HSE run on Ta4CoAl [P4/mcc, No. 124] finished: DOS within ~0.4 eV of E_F = 0.591 states/eV per atom
GGA-PBEsol run on rock-salt InAs [Fm-3m], Pb substituting for In, 1 in 16 finished: DOS within ~0.4 eV of E_F = 0.529 states/eV per atom
r²SCAN run on Rh2Ga5 [P-1, No. 2], V_Rh⁰ defect, supercell of 28 atoms finished: DOS within ~0.4 eV of E_F = 0.247 states/eV per atom
GGA-PBEsol run on Pd9Ni2Te [P4/mmm, No. 123], Te_Pd⁰ defect (site 4 of 4), supercell of 24 atoms finished: DOS within ~0.4 eV of E_F = 1.246 states/eV per atom, degree of spin polarisation around E_F = -22.74 %, maximum site-projected spin moment = 0.661 Bohr magnetons
GGA-PBEsol run on Y2IrNi [P4/mmm, No. 123] finished: DOS within ~0.4 eV of E_F = 0.541 states/eV per atom
r2SCAN+D4 run on In2Al2NAs3 [Amm2], Cd substituting for In (next to 2 As and 2 N), 12.5% Cd finished: DOS within ~0.4 eV of E_F = 0.234 states/eV per atom
HSE run on rock salt LaTe [Fm-3m, No. 225] finished: DOS within ~0.4 eV of E_F = 0.615 states/eV per atom, Hill shear modulus = 21.35 GPa, E_Hill = 57.26 GPa, elastic constant C11 = 153.9 GPa, elastic constant C12 = 13.20 GPa, elastic constant C44 = 6.72 GPa
HSE run on Ta3Cr8Ga [P3m1, No. 156], Mo_Cr defect (site 2 of 4), substituted fraction x = 1/24 finished: DOS within ~0.4 eV of E_F = 0.457 states/eV per atom
r²SCAN run on awaruite (Ni3Fe), Mn_Ni defect, substituted fraction x = 1/24 finished: DOS within ~0.4 eV of E_F = 0.621 states/eV per atom, degree of spin polarisation around E_F = -57.14 %, net magnetic moment of the simulation cell (spin only) = 45.17 Bohr magnetons, maximum site-projected spin moment = 3.581 Bohr magnetons
r2SCAN+SOC run on Zr3NbC2N2 [R-3m, No. 166], W_Nb defect, substituted fraction x = 1/4 finished: DOS within ~0.4 eV of E_F = 0.298 states/eV per atom
HSE run on YAu6Al [C2/m] finished: DOS within ~0.4 eV of E_F = 0.247 states/eV per atom
HSE run on delta′-Ti2N, Sb_Ti defect, substituted fraction x = 1/20 finished: DOS within ~0.4 eV of E_F = 0.365 states/eV per atom
rVV10 run on ZrSnSe4 [Pmn21, No. 31], Nb_Zr defect, substituted fraction x = 1/4 finished: DOS within ~0.4 eV of E_F = 0.319 states/eV per atom
vdW-DF3-opt2 run on Sc2ZrNi4Si4 [Immm, No. 71], Ga_Si defect (6-fold site), substituted fraction x = 1/16 finished: DOS within ~0.4 eV of E_F = 0.543 states/eV per atom
GGA-PBEsol run on Co2WGe2 [Fmmm, No. 69] finished: DOS within ~0.4 eV of E_F = 0.849 states/eV per atom, Hill shear modulus = 42.39 GPa, E_Hill = 119.3 GPa, Poisson's ratio ν_H in the Hill approximation = 0.408, longitudinal sound speed in the polycrystalline material = 4.908 km/s, S-wave velocity of the polycrystalline material = 1.938 km/s
GGA-PBEsol run on Ag [Fm-3m], Pt substituting for Ag, 3.7% Pt (remark: doubtful) finished: DOS within ~0.4 eV of E_F = 0.335 states/eV per atom
HSE run on Ti4O5 [I4/m, No. 87], Sb_Ti defect, substituted fraction x = 1/16 finished: DOS within ~0.4 eV of E_F = 0.148 states/eV per atom
GGA-PBEsol run on BaSr15 [P4/mmm], neutral Sr vacancy (site 3 of 7), 32-atom cell finished: DOS within ~0.4 eV of E_F = 1.414 states/eV per atom
r²SCAN run on Ag8Sn3 [C2/m, No. 12], Sb_Sn defect (next to 11 Ag and 1 Sn), substituted fraction x = 1/9 finished: DOS within ~0.4 eV of E_F = 0.295 states/eV per atom
HSE run on MnZnSnSe4 [Imma, No. 74], Sn_Se⁰ defect (next to 2 Mn, 1 Sn and 1 Zn), supercell of 28 atoms finished: DOS within ~0.4 eV of E_F = 0.118 states/eV per atom, degree of spin polarisation around E_F = -0.09 %, net magnetic moment of the simulation cell (spin only) = 18.14 Bohr magnetons, maximum site-projected spin moment = 4.532 Bohr magnetons
GGA-PBEsol run on Sr2Pt4Ga3Bi [C222], neutral Bi-on-Ga antisite (5-fold site), 30-atom cell finished: DOS within ~0.4 eV of E_F = 0.452 states/eV per atom
vdW-DF2 run on Ta4TiVO12 [Cm, No. 8] finished: DOS within ~0.4 eV of E_F = 0.376 states/eV per atom, degree of spin polarisation around E_F = 13.14 %, maximum site-projected spin moment = 2.304 Bohr magnetons
r²SCAN run on MgPd4As2 [P1, No. 1], V_Mg⁰ defect (12-fold site), supercell of 28 atoms finished: DOS within ~0.4 eV of E_F = 0.393 states/eV per atom
r²SCAN run on Zr3Ni4Ge2Si2 [C2/m, No. 12], H_i⁰ defect, supercell of 33 atoms finished: DOS within ~0.4 eV of E_F = 0.381 states/eV per atom
TM run on tetragonal Cu3AsS4 finished: DOS within ~0.4 eV of E_F = 0.201 states/eV per atom
GGA-PBEsol run on Co3Ni2Cu3 [R3m] finished: DOS within ~0.4 eV of E_F = 0.990 states/eV per atom, degree of spin polarisation around E_F = -46.25 %, maximum site-projected spin moment = 1.675 Bohr magnetons
HSE12s run on KCo2Se2 [I4/mmm, No. 139] finished: DOS within ~0.4 eV of E_F = 0.154 states/eV per atom, degree of spin polarisation around E_F = -100 %, maximum site-projected spin moment = 2.436 Bohr magnetons [observed: ordered moment 0.72 μB (single crystal, for Co, SQUID-VSM magnetisation)]
HISS run on BaIrNiSi2 [I-4m2, No. 119], Mn_Ir defect, substituted fraction x = 1/5 finished: DOS within ~0.4 eV of E_F = 0.277 states/eV per atom
r²SCAN run on CaHf4S8 [R-3m, No. 166], Mo_Hf defect (site 1 of 2), substituted fraction x = 1/8 (remark: doubtful) finished: DOS within ~0.4 eV of E_F = 0.261 states/eV per atom, net magnetic moment of the simulation cell (spin only) = 1.903 Bohr magnetons, maximum site-projected spin moment = 1.722 Bohr magnetons
vdW-DF-cx run on Heusler NbCo2Al [Fm-3m, No. 225], Mg_Co defect, 25% Mg doping finished: DOS within ~0.4 eV of E_F = 0.679 states/eV per atom, degree of spin polarisation around E_F = -16.29 %, net magnetic moment of the simulation cell (spin only) = 1.634 Bohr magnetons, maximum site-projected spin moment = 0.930 Bohr magnetons
r2SCAN+SOC run on Nb3Br8, two-dimensional (2D) nanosheet (remark: doubtful: the average over energy may be far from the value at the Fermi level itself, and can even change the other way) finished: DOS within ~0.4 eV of E_F = 0.257 states/eV per atom
r2SCAN+SOC run on SrPdZnGa [R3m, No. 160], V_Pd⁰ defect, supercell of 32 atoms finished: DOS within ~0.4 eV of E_F = 0.457 states/eV per atom